Measurements on SrMnSn (P4/nmm) at ambient pressure find a volume of 27.89 Å³/atom (diffraction). DFT-PBEsol gives SrMnSn (P4/nmm) (at 1 GPa) a volume of 25.7 Å³ per atom.
PET-OMat-S (machine-learned potential) gives Fe6C3N2 (R-3m) a volume of 9.4 Å³ per atom.